At the MACE-MPA-0 (machine-learned potential) level, a neutral Te vacancy (V_{Te}) (next to 3 W) in W3TaS6Te2 (P3m1) (36-atom cell, from the pure elements) (remark: doubtful: it includes the strain energy of another functional's geometry) shows a formation energy of 0.48 eV.
According to DFT (PBE), 3R-MoSSe (R3m) has a theoretical smallest direct gap of 1.665 eV.
At the PET-OMat-S+D3(BJ) (machine-learned potential) level, a neutral B vacancy (V_{B}) in Al3BN4 (Cmc2_1) (32-atom cell, from the pure elements) shows a formation energy of 8.02 eV.
According to r2SCAN meta-GGA, the Heusler MnCo2Ti (110) surface (6.2 Å film) (remark: doubtful) has a magnetic moment of 1.27 μB/atom.
At the DFT (PBEsol) level, Hf2CaBaO6 (I-42m) shows a formation energy of -3.37 eV/atom.
According to DFT (PBEsol), a neutral Ge vacancy (V_{Ge}) in Co4GeSi3 (R3) (32-atom cell) (remark: doubtful: the moment doesn't fit the electron count, so bands are partly filled on this k-mesh) has a net spin moment of the cell of 3.559 μB and a largest spin moment on one atom of 0.404 μB.
According to PBE+D3(BJ), Sb2Te3 (R-3m) has a lattice constant a of 4.279 Å, a lattice constant c of 29.70 Å, a density of 6.625 g/cm³, a mean distance to the nearest neighbour of 3.037 Å and a mean spacing of the layers of 9.900 Å. Experiment gives it a = 4.262, c = 30.45 Å (tetradymite structure) and a density of 6.44 g/cm³ (298 K).
According to r2SCAN meta-GGA, Ca2Rb2Cs3As3 (Imm2) has a formation energy of -0.72 eV/atom.
According to PBE+U, Pd substituting for Li in Li2CdMn3O8 (R-3m) (1 in 4) has a net spin moment of the cell of 19 μB and a largest spin moment on one atom of 3.224 μB.
At the PET-MAD-S 1.6 (machine-learned potential) level, the CuPt-ordered AlGaAs2 (11-20) surface (R3m) (18.0 Å film) shows a surface energy of 0.78 J/m2.
At the PBE+D3(BJ) level, SnSSe (C2/m) shows a volume of 24.0 Å³/atom.
According to r2SCAN+rVV10, substitutional Sb on the Ta site (Sb_{Ta}) in WTaS2Se2 (P3m1) (1 in 4) has a density of states within about 0.4 eV of the Fermi level of 0.186 states/eV per atom.
At the PET-OMat-S (machine-learned potential) level, Ta4N4Se3S (I4mm) shows a volume of 13.9 Å³/atom.
According to PBE+D3, In3PSb2 (P3m1) (remark: doubtful: it includes the strain energy of another functional's geometry) has a formation energy of -0.13 eV/atom.
At the DFT (PBEsol) level, Ge substituting for Ga in InGaS3 (R32) (25% Ge) shows a lattice constant a of 6.391 Å, a lattice constant c of 17.15 Å, a mean distance from the doped site to its 6 nearest neighbours of 2.527 Å and a change in volume per atom of 1.241 %.
At the r2SCAN+rVV10 level, MoTiPdS6 (Cm) shows a formation energy of -0.88 eV/atom.
At the DFT (PBEsol) level, PdCo6 (C2/m) shows a formation energy of 0.06 eV/atom.
At the r2SCAN meta-GGA level, Si3C (P-1) shows a lattice constant a of 3.421 Å, a lattice constant b of 6.049 Å and a lattice constant c of 6.151 Å.
According to r2SCAN+rVV10, Mo2Cu2NaKN4 (P-42m) has a density of states within about 0.4 eV of the Fermi level of 0.521 states/eV per atom.
At the DFT-LDA level, a 2D sheet of Sn2GeSe6 (C2/m) (1 layer) shows an ionization potential of 5.86 eV.
At the HSE06@PBE level, a 2D sheet of Ga2SeS (P3m1) (3 layers) shows a theoretical band gap of 2.22 eV.
At the DFT-LDA level, monoclinic Nb6C5 shows a density of states within about 0.4 eV of the Fermi level of 0.337 states/eV per atom.
According to DFT (PBEsol), neutral antisite Zr on the Hf sublattice (Zr_{Hf}) in ZrHfO4 (P2_1) (24-atom cell) has a mean outward shift of the defect site's first shell of neighbours of 0.015 Å and a largest shift of a host atom of 0.019 Å.
At the DFT-LDA level, a neutral Zn interstitial (Zn_{i}) in Zn3S2Se (Cm) (under +1.2% of biaxial strain in the (11-20) plane ({110} on the underlying cubic axes), 24-atom cell, from the pure elements) (remark: doubtful: it includes the strain energy of another functional's geometry) shows a formation energy of 2.41 eV.
According to DFT (PBE), the Sn4Ge3 (001) surface (C2/m) (12.3 Å film) (remark: doubtful) has a density of states within about 0.2 eV of the Fermi level of 0.435 states/eV per atom.
According to SCAN, the Sn2GeSeTe2 (11-20) surface (P3m1) (4.3 Å film) has a theoretical band gap of 0.87 eV.
At the DFT (PBEsol) level, GaAlPAs (Cm) (remark: doubtful) shows a mean electronic relative permittivity of 10.36 and a long-wavelength refractive index (mean over directions) of 3.218.
At the rSCAN level, Ti2PbBaO6 (I4mm) (remark: doubtful) shows an electron effective mass of 0.91 m_e.
According to r2SCAN meta-GGA, NbTaAgLiO6 (R3) has an elastic constant C44 of 39.88 GPa, a highest zone-centre vibration of the computed cell of 904.3 cm⁻¹, an energy of mixing from Li2TaNbO6 and Ag2TaNbO6 in the R3 structure of 24.96 meV/atom, a Poisson's ratio (Hill average) of 0.299, a longitudinal speed of sound in a polycrystal of 5.201 km/s and a transverse speed of sound in a polycrystal of 2.783 km/s.
According to r2SCAN meta-GGA, InGaO3 (R-3) has a volume of 11.1 Å³/atom. Experimentally, InGaO3 (P63/mmc) has a volume of 11.42 Å³/atom (diffraction).
According to DFT (PBEsol), CdZn2MgO4 (Pm) has a volume of 13.5 Å³/atom.
According to DFT (PBE), Co4NiCu (Cm) has a density of states within about 0.4 eV of the Fermi level of 1.014 states/eV per atom, a spin polarisation near the Fermi level of -65.72 %, a largest spin moment on one atom of 1.657 μB and an energy of mixing from Co5Cu and Ni5Cu in the Cm structure of -10.51 meV/atom.